First-principles data

Q: What does DFT-PBEsol give for Co2 Ni1 Sn2 (space group Pmma) (same cell size and shape as NiCo2Ge2)?
A: The mean nearest-neighbour (NN) spacing is 2.357 Å and the average distance from the Sn site to its first coordination shell is 2.438 Å.

Task: estimate the DFT (LDA) result for CH3N3O2Se (space group P-1) (remark: doubtful).
Answer: direction-averaged hole mass mh (harmonic mean) 3.853 mₑ

Task: estimate the DFT-r2SCAN result for Al1 Ti6 W5 (space group Immm) (-1.5% strain applied along the [100] axis).
Answer: longest Al–neighbour distance in the first coordination sphere 3.182 Å and mean strain normal to the load axis 0.522 %

Q: What does DFT-r2SCAN give for Bi1 In4 P2 Sb1 (space group Pm) (Pm chemical order, 50% hetero-pairs)?
A: The density is 5.715 g/cm^3, the mean nearest-neighbour (NN) spacing is 2.667 Å, the lattice constant a is 7.717 Å, the cell parameter along the b axis is 8.843 Å, the unit-cell parameter c is 10.88 Å and the angle β between the conventional lattice vectors a and c is 90.45 deg.

Task: estimate the optB86b-vdW result for SnGeSi2N4 (space group I-4).
Answer: average DOS within approximately ±0.2 eV of the Fermi level 0.140 states/eV per atom

Q: What does PET-OMat-S (machine-learned potential) give for Co2 Fe3 (space group P-3m1) (-3% equibiaxial strain in (0001))?
A: The V/N is 12.3 Å^3/atom.

Q: What does DFT-r2SCAN give for Mn1 Ni2 Sb1 (space group P4/mmm)?
A: The V/N is 13.8 Å^3/atom.
When Mn1 Ni2 Sb1 (Fm-3m) is measured, the volume is 13.50 Å³/atom (diffraction).

Q: What does MACE-MPA-0 (machine-learned potential) give for Co1 Cu5 (space group C2/m)?
A: The E_form is 0.11 eV atom⁻¹.

Q: What does MACE-MPA-0 (machine-learned potential) give for inverse perovskite Sr3SnO (-1% equibiaxial strain in (001))?
A: The E(ε) − E(0) is 1.735 meV atom⁻¹ and the mean in-plane stress σ∥ (positive = tensile) is -1.033 GPa.

Q: What does DFT-PBEsol give for O16 Se1 Sr2 Te1 V4 (space group C2/m)?
A: The V/N is 15.1 Å^3/atom.

Q: What does LAK give for BiCrO3 (bismuth chromite) (space group R3c) (remark: not the ground state)?
A: The computed energy gap is 1.92 eV.
In the lab, BiCrO3 (C2/c) shows a band gap of 2.7 eV (approximate value).

Task: estimate the PET-MAD-S 1.6 (machine-learned potential) result for Ga2 Y3 Zn1 (space group P4/mmm).
Answer: V/N 22.7 Å^3/atom

Task: estimate the DFT-HSE06 result for Cd2 Hg6 Sr1 (space group Immm).
Answer: V/N 26.2 Å^3/atom

Q: What does DFT (LDA) give for Fe1 Ni4 (space group I4/m)?
A: The V/N is 10.2 Å^3/atom.

Q: What does SevenNet-l3i5 (machine-learned potential) give for Co2B (space group Fddd)?
A: The V/N is 8.7 Å^3/atom.
Experiment gives Co2B (I4/mcm) a volume of 8.85 Å³/atom (diffraction).

Task: estimate the DFT-r2SCAN result for Ag1 In1 Se1 Te1 (space group P2/m) (same cell size and shape as YAgTeSe).
Answer: computed energy gap 0.00 eV

Q: What does rVV10 give for Se4 Te2 Ti1 W2 (space group P3m1)?
A: The V/N is 23.8 Å^3/atom.

Q: What does DFT-PBEsol give for Au5 Co1 Fe3 Ni1 (space group Pm)?
A: The average DOS within approximately ±0.2 eV of the Fermi level is 0.928 states/eV per atom, the spin polarisation in the vicinity of the Fermi level is -72.55 % and the largest atomic spin magnetic moment is 2.889 Bohr magnetons.

Task: estimate the MACE-MPA-0 (machine-learned potential) result for Sr4Bi2S (space group I4/mmm).
Answer: lowest q = 0 optical phonon frequency ν_opt (minus sign if imaginary) 28.81 1/cm

Q: What does PBEsol+D3 give for C46H26Br6N8O12 (space group P-1)?
A: The computed minimum direct energy gap is 1.331 eV.

Q: What does SG4 give for Ag5 Ni1 (space group Cmmm)?
A: The computed energy gap is 0.00 eV.

Q: What does DFT-r2SCAN give for K4Na2SbBi (space group P-6m2)?
A: The E_form is -0.56 eV atom⁻¹.

Q: What does DFT-r2SCAN give for Au1 Cu2 Ga1 Se4 (space group I-42m) (-2% equibiaxial strain in (100)) (remark: doubtful: the average over energy may be far from the value at the Fermi level itself, and can even change the other way)?
A: The average DOS within approximately ±0.2 eV of the Fermi level is 0.587 states/eV per atom.

Task: estimate the DFT-r2SCAN result for Ga1 Mg1 Zn2 (space group Pmma).
Answer: lattice constant a 4.037 Å, cell parameter along the b axis 4.025 Å, unit-cell parameter c 8.071 Å, density 5.694 g/cm^3, mean nearest-neighbour (NN) spacing 2.734 Å and minimum distance from Mg to its nearest neighbors 2.833 Å